{"formula": "Ta2SrO6", "sg": "P4/mmm, no. 123", "xc": "r2SCAN meta-GGA", "theoretical density [g/cm^3]": 7.35, "decomposition energy ΔE_d (compound minus competing phases) [meV atom⁻¹]": 27}
{"formula": "SnZnF6", "sg": "R-3, no. 148", "xc": "HSE06 hybrid DFT", "calculated energy band gap [eV]": 6.21}
{"formula": "double perovskite BiNaCs2Br6", "xc": "HSE06 hybrid DFT", "calculated lowest direct bandgap [eV]": 4.08}
{"formula": "Al3GaSb4 with a thickness of 0.65 µm and a doping concentration of 1 × 10¹⁵ cm⁻³", "xc": "diode avalanche simulation with ionisation coefficients from HSE06-matched PBE bands and PBE phonons", "V_(BR) [V]": 19.2}
{"formula": "Ga-doped Ge (10^19.3 cm⁻³) grown at 900 °C", "xc": "VASP (PBEsol with hybrid band edges)", "remark": "an upper limit", "log₁₀ of the concentration of compensating charges in cm⁻³": 12}
{"formula": "Zr3PbSi4O16", "sg": "C222, no. 21", "xc": "r2SCAN+rVV10", "average volume per atom [A^3/atom]": 11.0}
{"formula": "beryllium-doped BAs with a dopant concentration of 10^16.3 cm⁻³, annealed at 900 °C after growth at 900 °C, an anion share of 0.15 and a hydrogen partial pressure of 10^−3 bar", "xc": "VASP (PBEsol with hybrid band edges)", "remark": "an upper limit", "log₁₀ of the concentration of compensating charges in cm⁻³": 12}
{"formula": "Li3BN2", "sg": "P42/mnm", "case": "(101) surface", "xc": "r2SCAN+rVV10", "surface energy σ [J/m^2]": 1.00}
{"formula": "three-coordinated fluorine in 3-nm-thick HfO2 on top of 1.6-nm-thick SiO2 with a dipole potential step of +0.2 V", "xc": "HSE06 trap levels in multiphonon rate equations with Poisson's equation", "log₁₀ of the V_th drift in mV": -0.448}
{"formula": "KCoO2", "sg": "R-3m", "xc": "r2SCAN+rVV10", "calculated lowest direct bandgap [eV]": 1.94}
{"formula": "2H-LiNbS2", "sg": "P63/mmc", "xc": "HSE06 hybrid DFT", "calculated lowest direct bandgap [eV]": 1.97}
{"formula": "La2PdAu", "sg": "Amm2", "xc": "r2SCAN meta-GGA", "formation energy from the elements [eV per atom]": -0.86}
{"formula": "Ru2PrP2", "sg": "I4/mmm, no. 139", "xc": "r2SCAN meta-GGA", "formation energy from the elements [eV per atom]": -1.11}
{"formula": "TlLaS2", "sg": "R-3m", "xc": "r2SCAN+rVV10", "formation energy from the elements [eV per atom]": -1.74}
{"formula": "RhNi3As8", "sg": "P2/m, no. 10", "xc": "r2SCAN meta-GGA", "theoretical density [g/cm^3]": 7.31, "decomposition energy ΔE_d (compound minus competing phases) [meV atom⁻¹]": 16, "E_coh per atom [eV per atom]": 3.87, "N(E_F) [per eV per atom]": 0.25}
{"formula": "Nb-doped WSe2 (10^20.51 cm⁻³) grown at 1100 °C with an anion share of 0.55", "xc": "HSE06 defect energies in mass action", "remark": "an upper limit", "log₁₀ of the concentration of compensating charges in cm⁻³": 12}
{"formula": "(211)-oriented IrCa2 surface", "sg": "I4/mcm, no. 140", "xc": "DFT (PBE)", "WF [eV]": 2.97}
{"formula": "AcGaSi", "sg": "P213", "xc": "r2SCAN meta-GGA", "average volume per atom [A^3/atom]": 25.5}
{"formula": "hexagonal 4H-SiC with Al at a doping level of 10^20.3 cm⁻³ (growth conditions: 1800 °C, anion share 1)", "xc": "VASP (PBEsol with hybrid band edges)", "remark": "in holes, at the solubility limit", "log10 of the maximum achievable doping in cm⁻³": 17.36}
{"formula": "20-nm-thick Ga20In16N36 containing Li–O pairs", "xc": "VASP (HSE06 on PBE+U geometries)", "electron capture barrier [eV]": 0.0986, "common logarithm of the Shockley–Read–Hall recombination lifetime [s]": -8.32}
{"formula": "+1.5% strained Pt3In/Rh(111) surface at 170 °C", "xc": "VASP (RPBE)", "ε_d − E_F [eV]": -2.31, "energy change of the most favourable swap with the second atomic layer [eV]": 0.33, "E_ads,CO [eV]": -0.863, "ν_M–CO (atop) [cm⁻¹]": 474, "C–O stretch frequency of on-top CO [cm⁻¹]": 2061}
{"formula": "SnLuSbO6", "sg": "P21/c, no. 14", "xc": "r2SCAN meta-GGA", "magnetic moment per atom [μB per atom]": 0.00}
{"formula": "KVO4H2", "sg": "Fdd2, no. 43", "xc": "HSE06 hybrid DFT", "calculated lowest direct bandgap [eV]": 5.40}
{"formula": "MoS2: monolayer MoS2 with 1 Mo, 1 O and 2 H added, structure 456309", "xc": "Our DFT code (PBEsol)", "energy difference ΔE with respect to the starting configuration [eV]": 0.92}
{"formula": "InNiPr", "sg": "C2/m, no. 12", "case": "nonmagnetic calculation", "xc": "r2SCAN meta-GGA", "theoretical density [g/cm^3]": 7.76, "N(E_F) [per eV per atom]": 0.531}
{"formula": "AlB2-type VB2", "xc": "r2SCAN meta-GGA", "average volume per atom [A^3/atom]": 7.8, "measured": "volume 7.82 Å³/atom (diffraction)"}
{"formula": "Ga2Rh2La", "sg": "P4/nmm, no. 129", "xc": "r2SCAN meta-GGA", "average volume per atom [A^3/atom]": 18.8}
{"formula": "HfO2: monoclinic HfO2 with 2 Ti and 2 H added, and 2 Hf removed, structure 10733d", "xc": "Our DFT code (PBEsol)", "energy difference ΔE with respect to the starting configuration [eV]": -0.91}
{"formula": "YCo2B2C", "sg": "I4/mmm", "xc": "r2SCAN meta-GGA", "average volume per atom [A^3/atom]": 10.7}
{"formula": "Si2O3Cl2", "sg": "P321", "case": "(0001) surface", "xc": "band alignment in G0W0 (on r2SCAN's bands)", "ionization energy (G0W0) [eV]": 10.80, "E_vac − E_CBM (G0W0, most stable face) [eV]": 1.18}
{"formula": "alpha-CsHF2", "xc": "r2SCAN+rVV10", "theoretical density [g/cm^3]": 4.04, "decomposition energy ΔE_d (compound minus competing phases) [meV atom⁻¹]": -46, "E_coh per atom [eV per atom]": 3.68, "measured": "density 3.86 g/cm³"}
{"formula": "GaN: GaN with 1 C and 3 F added, in charge state −1, structure 375795", "xc": "Our DFT code (PBEsol)", "energy difference ΔE with respect to the starting configuration [eV]": 0.20}